Calculated properties

tetragonal NbZn6Sn in P4/mmm, on the lattice of NbPd6Sn by r2SCAN+SOC → calculated band-gap energy 0.00 eV
tetragonal Sc3HgGa2 in P4/mmm by r2SCAN+D3(BJ) → density of states within about 0.2 eV of the Fermi energy 0.553 states/eV per atom
tetragonal W2MoSi in P42/mmc by DFT-LDA → density of states within about 0.2 eV of the Fermi energy 0.453 states/eV per atom
ZnHg3Se2Te2 in Cmm2 by vdW-DF3-opt1 → ΔE_f -0.19 eV atom⁻¹
Mg4ScAg in P4/mmm by r2SCAN meta-GGA (remark: without LO-TO splitting) → ω_max(Γ) 254 cm^-1
trigonal BaCu2GeS4 in P3121 by GGA-PBEsol → cell volume per atom 21.0 A^3/atom [expt.: BaCu2GeS4 (P31): volume = 21.65 Å³/atom (diffraction)]
Cd3ZnTeS3 in Pmm2 by HSE06 hybrid DFT → density 4.956 g/cm³, mean distance to the closest neighbouring atom 2.492 angstrom, cell length a 4.220 angstrom, b 8.328 angstrom, unit-cell parameter c 5.972 angstrom, average nearest-neighbor distance around S (CN = 4) 2.532 angstrom
K2NaLiSSe in Pmm2 by WC → calculated minimum direct energy gap 2.498 eV
Ba2ZnH6 in P-3m1, -1.2% biaxial strain in the (0001) plane by r2SCAN+D4 → calculated minimum direct energy gap 2.206 eV
trigonal BaMgO2 in P3121 by PBEsol+D3(BJ) → cell volume per atom 16.3 A^3/atom
tetragonal CdGeAs2 in I-42d, on the lattice of ZnGeAs2 by mTASK → calculated band-gap energy 1.35 eV [expt.: unstrained CdGeAs2 (I-42d): band gap = 0.53 eV (0 K)]
rhombohedral In2Ga2AlN5 in R3m by GGA-PBEsol → incompressibility 163 GPa
tetragonal Hf2NbC2N in I4mm by HSE06 hybrid DFT → calculated band-gap energy 0.00 eV
Pd2In3 in P-3m1, +1.2% uniaxial strain along [0001] by HSE06 hybrid DFT (remark: doubtful: the k-mesh, or the interpolation on it, may be too coarse; without LO-TO splitting) → ω_max(Γ) 174 cm^-1
tetragonal SrMgO2 in P4/mmm by r2SCAN+D3(BJ)-ATM → ΔE_f -2.63 eV atom⁻¹
LuHBr in R-3m by BEEF-vdW → ΔE_f -1.21 eV atom⁻¹
tetragonal B2AsN in P-4m2 by HSE06 hybrid DFT → cell volume per atom 9.4 A^3/atom
monoclinic Ba4As2ClBr in P2/m, on the lattice of Sr4As2ClBr by SevenNet-l3i5 (machine-learned potential) → frequency of the lowest Γ-point optical mode (negative values denote imaginary frequencies) 22.36 cm^-1
triclinic MgBeSnPbP2As2 in P1 by GGA-PBEsol → cell volume per atom 23.8 A^3/atom
cubic ZnPd2Cu in Fm-3m, +1.6% biaxial strain in the (110) plane by GGA-PBEsol → density of states within about 0.2 eV of the Fermi energy 0.179 states/eV per atom, average electron speed at the Fermi level 9.314 10⁵ m/s, strain-induced change in total energy 6.250 meV/atom, direction-averaged in-plane stress σ_ip (positive for tension) 4.491 GPa
Gd3ScS in Pm-3m by sX-LDA → magnetic moment 5.11 μB per atom
tetragonal BaCa2LaAu in P4/mmm by GGA-PBEsol → ab-plane ρ × λ 28.89 10⁻¹⁶ Ω m², ρ × λ parallel to the c axis 18.25 10⁻¹⁶ Ω m², Poisson's ratio (Hill) 0.287, polycrystalline longitudinal sound velocity 3.183 km/s, S-wave velocity of the polycrystalline material 1.740 km/s, Debye temperature (elastic) 169.4 K
kesterite Cu2ZnGeS4, +1% biaxial strain in the (100) plane by DD-PBE0+SOC → calculated minimum direct energy gap 1.640 eV [expt.: unstrained Cu2ZnGeS4 (I-4): band gap = 2.25 eV (single crystal, spectroscopic ellipsometry at room temperature)]
Ir2Ni2GeSi in P4mm by PET-OMat-S (machine-learned potential) (remark: without LO-TO splitting) → ω_max(Γ) 435 cm^-1
CdGeO3 in R-3, on the lattice of ZnGeO3 by r2SCAN+D3(BJ)-ATM → calculated minimum direct energy gap 3.535 eV
rocksalt TaC in Fm-3m, +1.6% biaxial strain in the (110) plane by GGA-PBEsol → cell volume per atom 11.2 A^3/atom [expt.: unstrained TaC (Fm-3m): volume = 11.04 Å³/atom (diffraction)]
monoclinic ScGa2Zr3N6 in C2/m by r2SCAN meta-GGA → average nearest-neighbor distance around Sc (CN = 6) 2.292 angstrom, average nearest-neighbor distance around Ga (CN = 6) 2.233 angstrom
CsBeBrCl2 in Cc, -2.4% uniaxial strain along [100] by r2SCAN meta-GGA → cell volume per atom 30.9 A^3/atom
tetragonal ZrTiAgIn in P4mm, on the lattice of ZrTiCuIn by mBEEF (remark: doubtful) → average electron speed at the Fermi level 3.312 10⁵ m/s
monoclinic In4Se5S in Cm by HSE06+D3(BJ) → calculated band-gap energy 1.07 eV
hexagonal Nb4Au3 in P6/mmm by GGA-PBEsol → frequency of the lowest Γ-point optical mode (negative values denote imaginary frequencies) 34.27 cm^-1
tetragonal Rb2BaSrSb2 in P-4m2 by GGA-PBEsol → frequency of the lowest Γ-point optical mode (negative values denote imaginary frequencies) 49.45 cm^-1